Fe2PdZn (P4/mmm, No. 123) by SevenNet-0 (machine-learned potential) (remark: not the ground state) → formation energy 0.0 eV atom⁻¹
La4CrIn (F-43m, No. 216) by PBE → lattice parameter a 14.42 angstrom
ordered CsSnCl1.5Br1.5 (P4mm, No. 99), under uniaxial strain of +1.6% in the [100] direction by PBE → atomic volume 39 Å³ per atom
ordered Hf0.25Zr0.5Ti0.25O2 (Cmm2, No. 35), biaxially strained by -4.5% in the (001) plane, cell otherwise fixed by LDA → computed E_gap 2.8 eV
MnNi2TiO6 (R3, No. 146) by PET-OMat-S (machine-learned potential) (remark: without LO-TO splitting) → ω_max(Γ) 657 cm⁻¹
Si4C3Ge (Cm, No. 8), under uniaxial strain of -1.5% in the [100] direction by MACE-MPA-0 (machine-learned potential) → E(ε) − E(0) 1.833 meV atom⁻¹, σ_uniaxial (tensile > 0) -3.025 GPa
beta-Zn2V2O7 (C2/m), -3.6% uniaxial strain along [100] by PBEsol → atomic volume 12 Å³ per atom; vs experiment: unstrained Zn2V2O7 (C2/m): volume 12.71 Å³/atom (diffraction)
Mg6AuPd (P4/mmm, No. 123) by PBEsol → density 5.074 g/cm^3, average nearest-neighbor distance 2.943 angstrom, lattice parameter a 4.184 angstrom, unit-cell parameter c 8.398 angstrom, mean Pd-site bond distance (CN = 12) 2.945 angstrom